DFT results

- hexagonal perovskite Nb4Ba5O15, Sc_{Nb} defect (3-fold site), substituted fraction x = 1/4: N12-SX computed width of the largest electronic gap close to EF 1.608 eV, computed E_LUMO − E_HOMO 0.952 eV, net spin magnetic moment per cell 2 Bohr magnetons, largest local magnetic moment (spin contribution) 0.570 Bohr magnetons; vs expt.: undoped Nb4Ba5O15 (P-3m1): band gap 3.78 eV (powder, diffuse reflectance)
- triclinic Zn2HgCdSe4 (P1), neutral Va_{Se} defect (next to 1 Hg and 3 Zn), supercell size: 32 atoms: r2SCAN meta-GGA computed width of the largest electronic gap close to EF 1.148 eV, computed E_LUMO − E_HOMO 1.148 eV
- MgB4 (Pnma): optB88-vdW computed width of the largest electronic gap close to EF 0.423 eV, computed E_LUMO − E_HOMO 0.423 eV
- tetragonal Si9C (I-4), neutral F_{i} defect, supercell size: 30 atoms: GFN1-xTB (tight binding) computed width of the largest electronic gap close to EF 0.853 eV, computed E_LUMO − E_HOMO 0.000 eV
- Cu2InAlS3Se (P1), Hg substituting for Cu (site 1 of 2), 1 in 8: TM computed width of the largest electronic gap close to EF 0.478 eV, computed E_LUMO − E_HOMO 0.000 eV
- CaOBr, Se_{Br} defect in a sheet, substituted fraction x = 1/8: HISS computed width of the largest electronic gap close to EF 2.016 eV, computed E_LUMO − E_HOMO 1.867 eV, net spin magnetic moment per cell 1 Bohr magnetons, largest local magnetic moment (spin contribution) 0.716 Bohr magnetons
- monoclinic Mg5P8 (C2/m): HSE06 hybrid DFT computed width of the largest electronic gap close to EF 1.160 eV, computed E_LUMO − E_HOMO 1.160 eV
- orthorhombic CuSiO3 (Pmma), Ge_{Cu} defect, substituted fraction x = 1/6: HSE06+D3(BJ) (remark: not the ground state; doubtful) computed width of the largest electronic gap close to EF 3.225 eV; vs expt.: undoped CuSiO3 (dehydrated dioptase, R-3): band gap 3.52 eV (powder, 300 K, UV-VIS reflectance)
- high-pressure clinoenstatite (MgSiO3): optPBE-vdW computed width of the largest electronic gap close to EF 4.978 eV, computed E_LUMO − E_HOMO 4.978 eV; vs expt.: MgSiO3 (enstatite, Pbca): band gap 8.8 eV (300 K, normal-incidence specular reflectance)
- orthorhombic Al4InPAs4 (Imm2): HSE06 hybrid DFT computed width of the largest electronic gap close to EF 1.991 eV, computed E_LUMO − E_HOMO 1.991 eV
- rhombohedral ordered ZnS0.25Te0.75 (R3m): HSE06 hybrid DFT computed width of the largest electronic gap close to EF 1.399 eV, computed E_LUMO − E_HOMO 1.399 eV
- trigonal ZnHg2SeTe2 (P3m1), neutral Se_{Hg} defect (next to 4 Te), supercell size: 24 atoms: HISS computed width of the largest electronic gap close to EF 0.514 eV, computed E_LUMO − E_HOMO 0.514 eV, net spin magnetic moment per cell 2 Bohr magnetons, largest local magnetic moment (spin contribution) 0.672 Bohr magnetons